Q: What does r²SCAN+D3(BJ)-ATM give for Sr4Te3 (space group R-3m)?
A: The volume is 40.8 Å³/atom.

Task: estimate the DFT (r2SCAN) result for Y2RePt3Si4 (space group P-4m2).
Answer: volume 17.1 Å³/atom

Q: What does MACE-MPA-0 (machine-learned potential) give for Ru3Co3Ni (space group I4mm)?
A: The volume is 12.3 Å³/atom.

Q: What does DFT (PBEsol) give for MoNi5 (space group P-62m) (at 10 GPa)?
A: The volume is 10.7 Å³/atom.

Experiment gives Pt2Sn3 (P63/mmc) a volume of 21.08 Å³/atom (diffraction).
Task: estimate the MACE-MPA-0 (machine-learned potential) result for Pt2Sn3 (space group R-3c).
Answer: volume 23.6 Å³/atom

Q: What does SevenNet-l3i5 (machine-learned potential) give for SrNbPO2 (space group P4/mmm)?
A: The volume is 16.7 Å³/atom.

Task: estimate the DFT (r2SCAN) result for La2GaO2 (space group I4/mmm).
Answer: volume 22.6 Å³/atom

Task: estimate the hybrid DFT (HSE06) result for MgGa2SnN4 (space group Pmm2).
Answer: volume 12.0 Å³/atom

Task: estimate the DFT (r2SCAN) result for NaHg2AlS4 (space group I-42m).
Answer: volume 24.3 Å³/atom

When InN (P63mc) is measured, the volume is 15.39 Å³/atom (diffraction).
Q: What does DFT-LDA give for rock-salt indium nitride (space group Fm-3m)?
A: The volume is 12.2 Å³/atom.

Q: What does HSE06+D3(BJ) give for Bi2OS2 (space group P4/nmm)?
A: The volume is 20.8 Å³/atom.

Q: What does DFT (r2SCAN) give for In2HfSiO7 (space group Cm) (+0.8% uniaxial strain along [001])?
A: The volume is 13.6 Å³/atom.

Task: estimate the SevenNet-0+D3(BJ) (machine-learned potential) result for Sb2PTe3 (space group Cm) (+1% uniaxial strain along [001]) (remark: doubtful: the cells may differ in a second way, such as a distortion that only some of them made, so their differences needn't come from the stated change).
Answer: volume 28.7 Å³/atom

Q: What does DFT (r2SCAN) give for K2LaSbTe3S (space group Pm)?
A: The volume is 35.7 Å³/atom.

Task: estimate the DFT (r2SCAN) result for CoPt7Si2 (space group I4/mmm).
Answer: volume 15.1 Å³/atom

Task: estimate the MS1 result for Y2AsBi (space group P4/mmm).
Answer: volume 28.1 Å³/atom